Within PBE, MgPb (space group Pmma, orthorhombic) ((001) in-plane biaxial strain of +1.5%) (remark: doubtful) is found to have a density of states within about 0.2 eV of the Fermi level of 0.412 states/eV per atom and an energy relative to the unstrained cell of 2.341 meV/atom.

Within PBE, KScO2 (space group R-3m, rhombohedral) ((0001) in-plane biaxial strain of -1.6%) is found to have an energy relative to the unstrained cell of 6.438 meV/atom and a mean in-plane stress, positive in tension of -4.431 GPa.

P-Cu2WS4 was studied in rev-vdW-DF2, where its computed smallest direct gap equals 1.698 eV.

Within RPBE, a 2D form of Hf2Zr3S10 (biaxial in-plane strain ε = +2.4%) is found to have a computed band gap of 1.5 eV.

AuTlO2 (space group R-3m) was studied in revPBE+D3(BJ), where its volume equals 15 Å³ per atom.

Co2HfSi2 (space group I4/mmm, tetragonal) was studied in TPSS, where its density of states within about 0.2 eV of the Fermi level equals 0.466 states/eV per atom.

Co15Al4 (space group P4/mmm) was studied in PBEsol, where its lattice constant a equals 3.546 Å, its lattice constant c equals 16.95 Å, its density equals 7.731 g/cm³ and its mean distance to the nearest neighbour equals 2.434 Å.

Within r²SCAN, VO2F (space group P4/mmm, tetragonal) is found to have a density of states within about 0.2 eV of the Fermi level of 0.249 states/eV per atom and a mean Fermi velocity of 2.663 10⁵ m/s.

Within PBEsol, CuPt-type PtAg is found to have a bulk modulus of 200 GPa.

CdIn2Se4 (space group I-42m, tetragonal) ((001) in-plane biaxial strain of -2.4%) was studied in HSE06@PBE, where its computed band gap equals 1.5 eV. As measured, unstrained CdIn2Se4 (P-42m) has a band gap of 1.55 eV (photocurrent spectral response in a photoelectrochemical cell).

Li2Sn2O5 (space group Ccc2) was studied in rigid-ion Morse (force field), where its bulk modulus equals 49 GPa.

K8CrO6 (space group P63cm, hexagonal) was studied in PBE+U, where its net moment equals 0.1 μB per atom.

GaP (space group I4mm, tetragonal) (P = 1.5 GPa) was studied in rVV10, where its density equals 4.496 g/cm³, its mean distance to the nearest neighbour equals 2.401 Å and its mean distance from the P site to its 3 nearest neighbours equals 2.499 Å. Measurements on GaP (zincblende, F-43m) at ambient pressure find a density of 4.13 g/cm³ (300 K).

A 2D form of Re2SeS3 was studied in LDA, where its energy of formation equals -0.4 eV per atom.

Li2TaNbO6 (space group C2/m) was studied in PBEsol, where its computed smallest direct gap equals 3.764 eV.

Within PBEsol, MoSi2-type Au2Al (-3% axial strain along [001] at fixed cross-section) is found to have a mean distance to the nearest neighbour of 2.702 Å, a shortest distance from Al to its first shell of neighbours of 2.710 Å and a longest distance from Al to its first shell of neighbours of 3.323 Å.

ScTaGe4 (space group F222) (+0.8% uniaxial strain along [100]) was studied in PBE, where its density of states within about 0.2 eV of the Fermi level equals 0.353 states/eV per atom, its energy relative to the unstrained cell equals 0.682 meV/atom and its uniaxial stress, positive in tension equals 1.589 GPa.

Within PET-OMAD-S+D3(BJ) (machine-learned potential), InGaZnO4 (space group R3m, rhombohedral) (-2.4% uniaxial deformation along [0001]) is found to have an energy relative to the unstrained cell of 3.735 meV/atom and a uniaxial stress, positive in tension of -4.260 GPa.

Ti3PtSi4 (space group P21/m, monoclinic) (+2.4% axial strain along [100] at fixed cross-section) was studied in PBE, where its mean distance to the nearest neighbour equals 2.501 Å, its shortest distance from Ti to its first shell of neighbours equals 2.513 Å and its longest distance from Ti to its first shell of neighbours equals 2.941 Å.

Within PET-OMAD-S (machine-learned potential), CsRbLi4Br6 (space group C2/m, monoclinic) is found to have a lowest optical phonon at the zone centre (negative if imaginary) of 30.96 cm⁻¹.

Within LDA, HfTaS2Se2 (space group Pm, monoclinic) is found to have a density of states within about 0.2 eV of the Fermi level of 0.349 states/eV per atom.

Within GW (G₀W₀@PBE), tetragonal BaTiO3 (space group P4mm) (+3% biaxial strain in the (110) plane) is found to have a computed smallest direct gap of 3.701 eV. In experiments on unstrained BaTiO3 (tetragonal, P4mm), the smallest direct gap is 3.05 eV (single crystal, 298 K, from k^2 extrapolation, optical absorption edge).

Within PBEsol, a 2D form of SnBiSbTe4 (biaxial in-plane strain ε = -1%) is found to have an energy relative to the unstrained cell of 1.505 meV/atom and a mean in-plane stress, positive in tension of -1.021 N/m.

Within PET-OMat-S (machine-learned potential), In2Sb2AlP5 (space group Cm) (remark: doubtful) is found to have a volume of 26 Å³ per atom.

Cu2SnAg (space group P-6m2, hexagonal) was studied in RPBE, where its volume equals 19 Å³ per atom.

Cu2ZrP2 (space group P-3m1, trigonal) (+2.4% uniaxial deformation along [0001]) was studied in PBEsol (remark: doubtful), where its mean transverse strain equals -0.689 %.

GeSi2N4 (space group R3m, rhombohedral) (P = 4 GPa) was studied in r²SCAN, where its lattice constant a equals 5.549 Å, its lattice constant c equals 13.66 Å, its density equals 5.054 g/cm³, its mean distance to the nearest neighbour equals 1.835 Å, its shortest distance from N to its first shell of neighbours equals 1.782 Å and its longest distance from N to its first shell of neighbours equals 1.959 Å.

Within Tersoff (force field), CSi7 (space group Amm2, orthorhombic) (+0.5% uniaxial deformation along [010]) is found to have a volume of 17 Å³ per atom.

Within PBE, CsCl-type IrAl is found to have a density of 13.26 g/cm³, a mean distance to the nearest neighbour of 2.612 Å, a lattice constant a of 3.016 Å and a mean distance from the Ir site to its 8 nearest neighbours of 2.612 Å. Experiment gives IrAl (Pm-3m) a density of 13.709 g/cm³ (X-ray) and a = 2.988 Å (B2, Ir-rich, nominal 49 at.% Al, ingot alloy, XRD).

MgCd2ZnO4 (space group Cm) (at 10 GPa) was studied in PBEsol, where its lattice constant a equals 12.47 Å, its lattice constant b equals 3.288 Å, its lattice constant c equals 5.641 Å, its density equals 6.076 g/cm³, its mean distance to the nearest neighbour equals 1.973 Å and its shortest distance from Zn to its first shell of neighbours equals 1.903 Å.

Within PBE+D3, GaAl4BN6 (space group Cm, monoclinic) is found to have a mean electron mass of 0.35 electron masses.

Within MACE-MPA-0 (machine-learned potential), V3Co2NiSi3 (space group P3m1, trigonal) (+1.6% uniaxial deformation along [1-100]) is found to have an energy relative to the unstrained cell of 1.342 meV/atom and a uniaxial stress, positive in tension of 1.960 GPa.